DFT results

Crystal & Symmetry & System & experiment & Theory & Result \\
\hline
orthorhombic YPtSi & Pnma, No. 62 & - & - & r²SCAN & magnetic moment per atom 0.0 Bohr magnetons per atom \\
tetragonal LaIr4In6 & I-42m, No. 121 & (110) facet & - & RPBE & E_ads(O) from RPBE -0.29 eV; E_ads(N) from RPBE -0.29 eV; RPBE adsorption energy difference E_ads(N) − E_ads(O) -0.001 eV \\
AgGaTe2 & I-42d & - & density = 6.05 g/cm³ (chalcopyrite, X-ray), cohesive energy = 2.81 eV per atom (heat of atomization) & r²SCAN & crystallographic density D_x 5.85 g/cm³; ΔE vs. competing phases -42 meV per atom; atomization energy per atom 2.90 eV/atom \\
tetragonal Ca5Sn2Bi & I4/mcm, No. 140 & - & - & r2SCAN+rVV10 & shear modulus of elasticity 28 GPa; elastic modulus (E) 68 GPa \\
wurtzite-stannite Cu2CdGeS4 & Pmn21 & - & band gap = 2.05 eV (orthorhombic wurtzite-like, quoted from earlier experiment), density = 4.6 g/cm³ (orthorhombic, calculated from X-ray cell) & HSE & calculated direct gap E_g^dir 1.72 eV; crystallographic density D_x 4.54 g/cm³; ΔE vs. competing phases -19 meV per atom \\
rock-salt LuS & Fm-3m & temperature: 1800, phases: crystal & - & r²SCAN & AIMD crystal volume at 1800 K 20.94 A^3/atom \\
tetragonal CaZn2Al2 & I4/mmm, No. 139 & (112) facet & - & r²SCAN & surface energy σ 1.0 J m⁻² \\
rhombohedral Ag3BiTe4 & R3m, No. 160 & - & - & r2SCAN+rVV10 & E_form 0.0 eV/atom \\
hexagonal Sr3GaN3 & P63/m, No. 176 & - & - & HSE & calculated direct gap E_g^dir 1.54 eV; bandgap calculated with spin–orbit coupling (SOC) 1.43 eV \\
4H-SnS2 & - & - & - & r²SCAN & magnetic moment per atom 0.0 Bohr magnetons per atom \\
tetragonal Al16C8TeS7 & I-4, No. 82 & - & - & r2SCANh & calculated band gap 2.1 eV \\
Sr2VCl6 & P21/c & - & - & r²SCAN & shear modulus of elasticity 14 GPa; elastic modulus (E) 37 GPa \\
CaMn2Bi2 & P-3m1 & - & ordered moment = 3.85 μB (trigonal CaAl2Si2-type, for Mn, neutron diffraction) & r²SCAN & largest atomic magnetic moment 4.33 μ_B; saturation magnetic polarisation J_s 0.00 T; energetic preference for ferromagnetism over the lowest-lying alternative ordering -206 meV per magnetic atom \\
L21 ScNi2Al & - & (111) facet, spin-unpolarized & - & GGA-PBEsol & surface energy σ 1.9 J m⁻² \\
cubic RhTe2 & Pa-3, No. 205 & Vac_Te^0 & - & r2SCAN+rVV10 & total magnetic moment change ΔM upon vacancy formation 0.00 μ_B \\
hollandite TiO2 & - & - & density = 3.46 g/cm³ (hollandite TiO2(H)); TiO2 (anatase, I41/amd): smallest direct gap = 3.5 eV & HSE & calculated direct gap E_g^dir 4.27 eV; crystallographic density D_x 3.48 g/cm³; ΔE vs. competing phases 64 meV per atom \\